{"compound": "K2BaIrO5", "space_group": "Immm, #71", "system": "6 GPa", "method": "r²SCAN", "D(E) averaged from about 0.2 eV below to about 0.2 eV above E_F [states/eV per atom]": 0.591}
{"compound": "Mn2NiSi", "space_group": "I4/mmm, #139", "method": "WC", "D(E) averaged from about 0.2 eV below to about 0.2 eV above E_F [states/eV per atom]": 0.753, "degree of spin polarisation around E_F [%]": 27.64, "maximum local spin moment [μ_B]": 2.588}
{"compound": "Ga7AlS8", "space_group": "P3m1", "system": "-1% biaxial strain in the (0001) plane", "method": "r²SCAN+D3(BJ)", "mean atomic volume [A^3/atom]": 21}
{"compound": "SrCaAu2Ga2", "space_group": "P-3m1", "method": "PBEsol", "mean atomic volume [A^3/atom]": 22}
{"compound": "Sc4CoCu3", "space_group": "P4/mmm", "system": "-3.6% biaxial strain in the (001) plane", "method": "r²SCAN", "net magnetization [μB/atom]": 0.1}
{"compound": "Cu4CdAl", "space_group": "C2/m", "method": "PBEsol", "heat of formation [eV atom⁻¹]": -0.1}
{"compound": "Hf4Co3Au", "space_group": "Pm, #6", "method": "SevenNet-l3i5 (machine-learned potential)", "incompressibility [GPa]": 128}
{"compound": "Ba2ZnAsBi", "space_group": "P2_1/m, #11", "method": "B1WC", "calculated direct band gap [eV]": 0.940}
{"compound": "carbon", "space_group": "I4/mmm, #139", "method": "HSE06+D3(BJ)", "mean atomic volume [A^3/atom]": 7, "experiment": "C (Fd-3m): volume 5.67 Å³/atom (313 K, diffraction)"}
{"compound": "BaCaCu4O6", "space_group": "P2_1/m, #11", "method": "PBEsol", "incompressibility [GPa]": 56}
{"compound": "Nb5Cu", "space_group": "P4/mmm", "method": "SevenNet-l3i5 (machine-learned potential)", "second-order elastic constant C44 [GPa]": 27.03, "Poisson's ratio (Hill)": 0.413, "aggregate compressional wave velocity V_P [km/s]": 5.029, "polycrystalline transverse sound velocity [km/s]": 1.934, "elastic Debye temperature θ_D [K]": 252.2}
{"compound": "CoInRu4", "space_group": "Pm, #6", "method": "MACE-MPA-0 (machine-learned potential)", "lowest zone-centre optic mode frequency (negative when imaginary) [1/cm]": 61.33}